DFT results

rVV10 predicts that BiTaS4 (P2/m, #10) has a bulk modulus K of 37 GPa.

r2SCAN gives YCuZnAl2 (I4mm) an enthalpy of formation of -0.5 eV/atom.

MACE-MPA-0 (machine-learned potential) predicts that Hg3Zn5S6Se2 (P3m1, #156) has a lowest zone-center optical phonon frequency (negative if imaginary) of 17.53 1/cm.

PBEsol predicts that ZrTi2MoN4 (R3m, #160) (biaxially strained by -0.5% in the (0001) plane) (remark: doubtful: the average over energy may be far from the value at the Fermi level itself, and can even change the other way) has a DOS within ~0.2 eV of E_F of 0.439 states/eV per atom.

PBE0@PBE gives BaSrZr2O6 (Imm2, #44) (-2% [100] uniaxial strain) a computed E_g of 6.1 eV.

r2SCAN gives Mn3GeTe4 (I-42m, #121) (at the lattice parameters of Cu3GeTe4) a mean nearest-neighbour distance of 2.566 Å and a ⟨d_NN⟩ (Mn site, 4-fold coordination) of 2.564 Å.

LDA gives ZrTiVS6 (Cm) a net magnetization of 0.1 μB per atom.

PBEsol gives RhNiAgTi3 (Amm2, #38) an enthalpy of formation of -0.3 eV/atom.

LAK gives HgZn2Cd2STe4 (P1, #1) a computed E_g of 1.1 eV.

SevenNet-l3i5 (machine-learned potential) gives Zr6RuSi2 (P-62m, #189) (remark: without LO-TO splitting) a maximum zone-center phonon frequency (no LO-TO splitting) of 307 1/cm.

PET-OMat-S (machine-learned potential) predicts that Fe5Ge (P-3m1, #164) has a cell volume per atom of 12 Å³/atom.

PET-MAD-S 1.6 (machine-learned potential) predicts that TlTaF6 (R-3m) has an enthalpy of formation of -3.2 eV/atom.

SevenNet-l3i5 (machine-learned potential) gives KAlO2 (P63/mmc) a cell volume per atom of 12 Å³/atom. In experiments on KAlO2 (Pbca), the volume is 14.35 Å³/atom (diffraction).

PBE0@PBE gives defect chalcopyrite HgGa2Se4 (I-4) a computed minimum direct band gap of 2.409 eV. Measurements on it find a smallest direct gap of 1.95 eV (thiogallate, 300 K, optical).

HSE06 gives theta-Al2O3 (+1.12% shear, axes [100] and [010]) a mean nearest-neighbour distance of 1.785 Å, a min. Al–1NN distance of 1.753 Å and a first-shell Al bond distance (max.) of 2.003 Å.

HSE06 predicts that Sr2LiAgIn4Pb2 (Amm2, #38) has a computed E_g of 0.0 eV.

PBEsol predicts that Fe2Co3PdNi2 (Cmmm) has a lattice parameter a of 7.133 Å, a cell length b of 7.166 Å, a c of 3.499 Å, a ρ of 9.512 g/cm3 and a mean nearest-neighbour distance of 2.473 Å.

r2SCAN predicts that Zr2V3Cr (R-3m) has a cell volume per atom of 16 Å³/atom.

r2SCAN predicts that Fe5Co2Pt (R3m, #160) has a ρ of 10.09 g/cm3, a mean nearest-neighbour distance of 2.433 Å, a lattice parameter a of 4.089 Å, a c of 20.19 Å and a ⟨d_NN⟩ (Pt site, 8-fold coordination) of 2.553 Å.

PBEsol predicts that Zn3STe2 (Imm2, #44) (remark: without LO-TO splitting) has a maximum zone-center phonon frequency (no LO-TO splitting) of 302 1/cm.

r2SCAN gives H2V2O5 (C2/m, #12) (biaxially strained by +1.2% in the (001) plane) a first-shell O bond distance (max.) of 1.776 Å and a relative change in the (001) interplanar spacing of -0.109 %.

LDA predicts that Sr2IrPt (R3m, #160) has a DOS within ~0.2 eV of E_F of 0.699 states/eV per atom and an avg. Fermi velocity v_F of 3.259 10⁵ m/s.

HSE06 predicts that tetragonal YNbO4 (at 4 GPa) has a computed minimum direct band gap of 5.768 eV. In the lab, YNbO4 (monoclinic fergusonite, C2/c) at ambient pressure shows a band gap of 4.55 eV (powder, UV-vis diffuse reflectance).

r2SCAN gives Cd7HgSeTe7 (Pmm2, #25) an enthalpy of formation of -0.5 eV/atom.